DFT results

compound, symmetry, case, method, remark, result, experiment
tetragonal lanthanum orthovanadate, I4_1/amd, "Pt_V, x_Pt = 12.5%", TM, doubtful, theoretical largest gap near EF 0.794 eV, "undoped LaVO4 (monoclinic monazite, P21/c): band gap = 3.5 eV (powder)"
NiScLaS3, P2_1/m, "neutral S_i, 24-atom simulation cell", PBE0, doubtful, theoretical largest gap near EF 0.577 eV; theoretical gap between the highest occupied and lowest unoccupied levels 0.577 eV, -
stibnite Sb2S3, Pnma, "Ge substituting for Sb (3-fold site), 1 in 16", B3PW91, doubtful, theoretical largest gap near EF 1.226 eV, undoped Sb2S3 (Pnma): band gap = 1.78 eV (direct)
TlNaK2I4, P2/m, -, hybrid DFT (HSE06), -, theoretical largest gap near EF 4.146 eV; theoretical gap between the highest occupied and lowest unoccupied levels 4.146 eV, -
Ga6P5Sb, P3m1, -, hybrid DFT (HSE06), -, theoretical largest gap near EF 0.327 eV; theoretical gap between the highest occupied and lowest unoccupied levels 0.327 eV, -
ThPdPb, F-43m, "Pt substituting for Pd, 1 in 8", r²SCAN+rVV10, -, theoretical largest gap near EF 0.369 eV; theoretical gap between the highest occupied and lowest unoccupied levels 0.369 eV, -
CsFeI4, P21/c, "Se substituting for I (site 4 of 4), 1 in 16", DFT (PBEsol), not the ground state, theoretical largest gap near EF 0.280 eV; theoretical gap between the highest occupied and lowest unoccupied levels 0.280 eV, -
SnSi5C6, Pmm2, -, hybrid DFT (HSE06), -, theoretical largest gap near EF 1.650 eV; theoretical gap between the highest occupied and lowest unoccupied levels 1.650 eV, -
chalcopyrite CdSnP2, I-42d, "F substituting for P, 1 in 16", hybrid DFT (HSE06), -, theoretical largest gap near EF 1.192 eV; theoretical gap between the highest occupied and lowest unoccupied levels 1.192 eV, undoped CdSnP2 (I-42d): band gap = 1.14 eV
YSiO, R-3m, -, DD-RSH-CAM, -, theoretical largest gap near EF 1.233 eV; theoretical gap between the highest occupied and lowest unoccupied levels 1.233 eV, -
Pb8Se3Te5, P-4m2, "neutral Te interstitial, 32-atom cell", DFT (r2SCAN), -, theoretical largest gap near EF 0.634 eV; theoretical gap between the highest occupied and lowest unoccupied levels 0.634 eV, -
γ-gallium monoselenide, R3m, "Au_Se (site 2 of 2), 1 of 14 replaced", DFT (PBEsol), -, theoretical largest gap near EF 0.442 eV; theoretical gap between the highest occupied and lowest unoccupied levels 0.000 eV, undoped GaSe (R3m): band gap = 2.0 eV
cubic zinc dioxide, -, "Re_Zn, 1 of 8 replaced", DFT (r2SCAN), -, theoretical largest gap near EF 0.379 eV; theoretical gap between the highest occupied and lowest unoccupied levels 0.000 eV, "ZnO2 (Pa-3): band gap = 4.6 eV (nanostructure, optical absorption)"
LiNbO2, P63/mmc, "Ca substituting for Nb, 1 in 8", PBEsol+SOC, "doubtful: the moment doesn't fit the electron count, so bands are partly filled on this k-mesh", theoretical largest gap near EF 0.473 eV; theoretical gap between the highest occupied and lowest unoccupied levels 0.000 eV, -
wolframite-type ScTaO4, P2/c, "As substituting for Sc, 1 in 4", hybrid DFT (HSE06), -, theoretical largest gap near EF 4.060 eV; theoretical gap between the highest occupied and lowest unoccupied levels 4.060 eV, -
HgZn5S4Se2, P1, "Cd substituting for Zn (site 1 of 5), 1 in 10", HSE03, -, theoretical largest gap near EF 1.752 eV; theoretical gap between the highest occupied and lowest unoccupied levels 1.752 eV, -